{"compound": "Sr2Au4InGa3", "space_group": "P-4m2, #115", "system": "neutral Sr-site vacancy (V_Sr), 30-atom cell", "method": "DFT-r2SCAN", "density of states within about 0.4 eV of the Fermi energy [states/eV per atom]": 0.428}
{"compound": "Pd8GaGe2", "space_group": "Immm, #71", "system": "Cd-for-Pd substitution (Cd_Pd) (next to 2 Ga, 2 Ge and 7 Pd), 4.17% Cd", "method": "DFT-r2SCAN", "density of states within about 0.4 eV of the Fermi energy [states/eV per atom]": 0.303}
{"compound": "Ti3Sn6S6P2Se10", "space_group": "P1, #1", "system": "close pair", "method": "HSE06+D3(BJ)", "density of states within about 0.4 eV of the Fermi energy [states/eV per atom]": 0.366}
{"compound": "Ca2LaAlN", "space_group": "P4/mmm, #123", "system": "neutral La-on-Ca antisite defect (La_Ca), 30-atom cell", "method": "r2SCAN+rVV10", "density of states within about 0.4 eV of the Fermi energy [states/eV per atom]": 0.656}
{"compound": "La4BiTe7", "space_group": "P-4m2", "system": "neutral La vacancy (next to 9 Te), 24-atom cell", "method": "r2SCAN+SOC", "density of states within about 0.4 eV of the Fermi energy [states/eV per atom]": 0.348}
{"compound": "Sc4CSe2S", "space_group": "Cmmm, #65", "method": "BLYP", "density of states within about 0.4 eV of the Fermi energy [states/eV per atom]": 0.426, "excess enthalpy over a mechanical mixture of Cmmm Sc4CSe3 and Cmmm Sc4CS3 [meV atom⁻¹]": 55.88}
{"compound": "W2IrRh3Al2", "space_group": "I4mm, #107", "method": "DFT (LDA)", "density of states within about 0.4 eV of the Fermi energy [states/eV per atom]": 0.347, "excess enthalpy over a mechanical mixture of P4/mmm WRh2Al and P4/mmm WIr2Al [meV atom⁻¹]": -4.362}
{"compound": "ordered Zr0.5Ti0.5Au3", "space_group": "C2/m, #12", "system": "neutral Ti-on-Au antisite defect (Ti_Au) (next to 8 Au, 2 Ti and 2 Zr), 32-atom cell", "method": "OFR2", "density of states within about 0.4 eV of the Fermi energy [states/eV per atom]": 0.711}
{"compound": "Zr6In2N", "space_group": "Fm-3m", "system": "P substituting for N, 1 in 4", "method": "DFT (LDA)", "density of states within about 0.4 eV of the Fermi energy [states/eV per atom]": 0.957}
{"compound": "TaCu2Zn3", "space_group": "P4/mmm, #123", "system": "neutral Zn-site vacancy (V_Zn) (14-fold site), 24-atom cell", "method": "DFT (LDA)", "density of states within about 0.4 eV of the Fermi energy [states/eV per atom]": 0.391}
{"compound": "L12 Fe3Ga", "space_group": "Pm-3m", "method": "r2SCAN+rVV10", "density of states within about 0.4 eV of the Fermi energy [states/eV per atom]": 0.436, "electron spin polarization in an energy window around EF [%]": -45.73, "largest on-site spin moment [μB]": 2.582, "expt.": "Fe3Ga (Fm-3m): ordered moment 1.7 μB (for Fe)"}
{"compound": "Ni2InTe", "space_group": "Pbcm, #57", "system": "neutral Te-site vacancy (V_Te), 32-atom cell", "method": "optPBE-vdW", "density of states within about 0.4 eV of the Fermi energy [states/eV per atom]": 0.596}
{"compound": "Zr6MnPb2", "space_group": "P-62m, #189", "method": "DFT-r2SCAN", "density of states within about 0.4 eV of the Fermi energy [states/eV per atom]": 0.978, "arithmetic mean of the Voigt and Reuss shear moduli [GPa]": 22.18, "Young's modulus (Voigt–Reuss–Hill average) [GPa]": 62.14, "elastic tensor component C11 [GPa]": 118.5, "elastic tensor component C12 [GPa]": 105.1, "elastic tensor component C13 [GPa]": 90.04}
{"compound": "Zr6NiGa2", "space_group": "P-62m, #189", "system": "neutral Zr-site vacancy (V_Zr) (14-fold site), 27-atom cell", "method": "TM", "density of states within about 0.4 eV of the Fermi energy [states/eV per atom]": 1.089}
{"compound": "Rb2LiCdF6", "space_group": "Fm-3m, #225", "system": "Mg-for-Li substitution (Mg_Li), 1 in 4", "method": "DFT (LDA)", "density of states within about 0.4 eV of the Fermi energy [states/eV per atom]": 0.688}
{"compound": "ordered W0.5Mo0.5O2", "space_group": "C2/m, #12", "system": "Sb-for-Mo substitution (Sb_Mo), 1 in 6", "method": "r2SCAN-L", "density of states within about 0.4 eV of the Fermi energy [states/eV per atom]": 0.319}